First-principles data

Q: What does DFT (PBEsol) give for hexagonal Mo₂P₃ (#187) (+0.75% biaxial strain in the (0001) plane)?
A: The lowest zone-centre optic mode frequency (negative when imaginary) is 143.3 cm⁻¹.

Task: estimate the r2SCAN meta-GGA result for hexagonal Ga₂CuAuO₄ (#187).
Answer: enthalpy of formation -1.42 eV atom⁻¹

Task: estimate the DFT (PBEsol) result for rhombohedral CuLiF₂ (#166).
Answer: lowest zone-centre optic mode frequency (negative when imaginary) 143.0 cm⁻¹, average lattice thermal conductivity at room temperature 8.175 W m⁻¹ K⁻¹, in-plane (⊥ c) lattice thermal conductivity at room temperature 5.650 W m⁻¹ K⁻¹, lattice thermal conductivity parallel to c (300 K) 13.22 W m⁻¹ K⁻¹ and average lattice thermal conductivity of the isotopically pure crystal at room temperature 8.210 W m⁻¹ K⁻¹

Task: estimate the HSEsol result for triclinic Sn₂CdMgP₂As₂ (#1) (+1.5% uniaxial strain along [100]).
Answer: theoretical minimum vertical band gap 1.211 eV, energy relative to the unstrained structure 0.952 meV per atom and axial stress under uniaxial loading (tensile positive) 0.800 GPa

Task: estimate the HSE03 result for tetragonal Sn₉Si (#82).
Answer: theoretical E_gap 0.00 eV

Q: What does mTASK give for tetragonal In₂AuTi (#123)?
A: The DOS near EF (about ±0.2 eV) is 0.535 states/eV per atom and the mean Fermi speed is 4.755 10⁵ m/s.

Q: What does r2SCAN meta-GGA give for monoclinic CsHTe (#11)?
A: The theoretical minimum vertical band gap is 2.959 eV.

Task: estimate the MACE-MPA-0+D3(BJ) (machine-learned potential) result for hexagonal CaBaSe₂ (#194) (on the lattice of BaCaS2) (remark: without LO-TO splitting).
Answer: ω_max(Γ) 251 cm⁻¹

Task: estimate the DFT (PBEsol) result for monoclinic AlCrCu₂O₄ (#12).
Answer: enthalpy of formation -1.77 eV atom⁻¹

Q: What does WC give for orthorhombic SnIrCoMn (#47)?
A: The DOS near EF (about ±0.2 eV) is 0.719 states/eV per atom, the mean Fermi speed is 2.285 10⁵ m/s, the spin polarization ratio near the Fermi energy is 11.14 % and the maximum spin magnetic moment on a single atom is 3.356 Bohr magnetons.

Q: What does HSE06 hybrid DFT give for TiPt4Al (Cmmm)?
A: The cell volume per atom is 15.0 Å³/atom.

Q: What does mBEEF give for In4Al2PN5 (P3m1)?
A: The cell volume per atom is 15.2 Å³/atom.

In the lab, Bi2WO6 (orthorhombic Aurivillius, Pca21) at ambient pressure shows a highest zone-centre phonon of 816 cm⁻¹ (powder, 300 K, Raman).
Q: What does DFT (PBEsol) give for orthorhombic bismuth tungstate (Bi₂WO₆) (#41) (at 6 GPa) (remark: without LO-TO splitting)?
A: The ω_max(Γ) is 1014 cm⁻¹.

Task: estimate the r2SCAN meta-GGA result for tetragonal Ba₂Cs₂AsSb (#99).
Answer: frequency of the highest optical mode at Γ in the computed cell 120.9 cm⁻¹

Q: What does HSE06 hybrid DFT give for SrCO3 (R3m) (+2% uniaxial strain along [1-100])?
A: The lowest zone-centre optic mode frequency (negative when imaginary) is 80.69 cm⁻¹.

Task: estimate the HSE12s result for tetragonal CuAg₂SiS₄ (#82).
Answer: theoretical E_gap 0.00 eV

Task: estimate the DFT (PBEsol) result for tetragonal SnIn₂Ni₂Sb (#115) (remark: without LO-TO splitting).
Answer: ω_max(Γ) 191 cm⁻¹

Task: estimate the mBEEF result for cubic SnIrMnTi (#216).
Answer: theoretical minimum vertical band gap 0.910 eV

Task: estimate the r2SCAN+rVV10 result for tetragonal Sn₂PtFeNb₂ (#122) (+3% biaxial strain in the (100) plane).
Answer: cell volume per atom 19.4 Å³/atom

Task: estimate the PBEsol+D3 result for trigonal Zn₄CdMg₃Se₈ (#156).
Answer: CBM effective mass 0.12 m₀

Q: What does PET-OMAD-S (machine-learned potential) give for monoclinic Al₃In₃As₅Sb (#8)?
A: The bulk modulus B is 57 GPa.

Q: What does HSE12s give for tetragonal Rh₂MgCaN₂ (#123)?
A: The DOS near EF (about ±0.2 eV) is 0.330 states/eV per atom, the Hill-averaged shear modulus GH is 41.30 GPa, the VRH Young's modulus is 111.4 GPa, the elastic stiffness coefficient c11 is 152.3 GPa, the elastic stiffness coefficient c12 is 28.68 GPa and the elastic stiffness coefficient c13 is 76.55 GPa.

Measurements on BaO2 (I4/mmm) find a highest zone-centre phonon of 843 cm⁻¹ (powder, Raman).
Q: What does DFT (PBEsol) give for CaC2-type barium peroxide (remark: without LO-TO splitting)?
A: The ω_max(Γ) is 917 cm⁻¹.

Q: What does DFT-LDA give for SrMg2As2 (I4/mmm)?
A: The hole eff. mass (directional harmonic avg.) is 0.419 m₀ and the median photon energy hν for optical transitions is 3.273 eV.

Task: estimate the DD-PBE0 result for monoclinic Tl₂CaI₄ (#12).
Answer: theoretical minimum vertical band gap 4.029 eV

Task: estimate the HSE12s+SOC result for TaRh (Pnma).
Answer: DOS near EF (about ±0.2 eV) 0.321 states/eV per atom

Q: What does DFT-LDA give for tetragonal Ni₂PtW (#119) (remark: doubtful: it includes the strain energy of another functional's geometry)?
A: The enthalpy of formation is -0.22 eV atom⁻¹.

Q: What does HSE06 hybrid DFT give for Cu2CdSnTe2S2 (Fmm2)?
A: The theoretical E_gap is 0.56 eV.

Q: What does EAM (force field) give for monoclinic NiCoZr₂ (#11) (remark: doubtful: it relaxed to a cell whose proportions differ from the given one's by over 8%)?
A: The bulk modulus B is 129 GPa.

Task: estimate the r2SCAN meta-GGA result for In2TeS (Pmn21) (remark: without LO-TO splitting).
Answer: ω_max(Γ) 306 cm⁻¹

Task: estimate the DFT (PBEsol) result for triclinic InAl₃S₂Se₄ (#1).
Answer: CBM effective mass 0.22 m₀

Q: What does HSE06 hybrid DFT give for trigonal LaSr (#164) (on the lattice of CaLa) (remark: doubtful)?
A: The mean Fermi speed is 2.843 10⁵ m/s.